First-principles data

Compound; Symmetry; System; Method; Result; expt.
K₈NaLi₃As₄; Imm2; -; PET-MAD-S 1.6 (machine-learned potential); "Voigt–Reuss–Hill shear modulus 10.11 GPa; Young's modulus E in the Hill approximation 25.20 GPa; Voigt-Reuss-Hill Poisson ratio ν_VRH 0.246; polycrystalline longitudinal sound velocity 3.658 km/s; transverse acoustic velocity v_T in polycrystalline form 2.123 km/s; θ_D from elastic constants 224.8 K"; -
In₂Al₄P₃Sb₃; P3m1; (0001) biaxial strain, ε_∥ = -3%, ε_⊥ = 0; r2SCAN; "mean nearest-neighbor separation 2.461 angstrom; minimum first-shell distance around Al 2.333 angstrom; largest Al–ligand distance in the first coordination shell 2.633 angstrom"; -
PuSi; Pnma; -; PBEsol; "a-axis lattice constant 7.813 angstrom; unit cell dimension b 3.810 angstrom; lattice constant c 5.622 angstrom; crystallographic density D_x 10.80 g/cm3; mean nearest-neighbor separation 2.673 angstrom; shortest interatomic distance involving Pu 2.942 angstrom"; a = 7.933, b = 3.847, c = 5.727 Å (diffraction, on the paper's own axes), density = 10.15 g/cm³ (FeB type, X-ray density)
Hf₂N₂BrI; Pmm2; -; r2SCAN+D3(BJ); lowest Γ-point phonon frequency excluding acoustic modes (imaginary reported as negative) 46.40 cm^-1; -
TiNi₂Ga; P4/mmm; -; HSE06; ΔH_f -0.44 eV/atom; TiNi2Ga (Fm-3m): formation enthalpy = -170 kJ/mol, or -0.441 eV per atom (give or take 0.023, by high-temperature direct reaction calorimetry)
CaCoF5; C2/m; -2% biaxial strain in the (001) plane; r2SCAN; "a-axis lattice constant 7.410 angstrom; unit cell dimension b 8.145 angstrom; lattice constant c 7.410 angstrom; crystallographic density D_x 3.287 g/cm3; mean nearest-neighbor separation 1.925 angstrom; minimum first-shell distance around Co 1.836 angstrom"; -
Hf₂V₃Fe; R3̄m; -; BEEF-vdW; "reflectivity at 589 nm 65.74 %; index of refraction at 589 nm 3.068; 589 nm extinction coefficient 4.390; index of refraction at 193 nm 1.162; 193 nm extinction coefficient 2.255"; -
Hf₂Ir; I4/mcm; -; r2SCAN; density of states within about 0.2 eV of the Fermi energy 0.813 states/eV per atom; -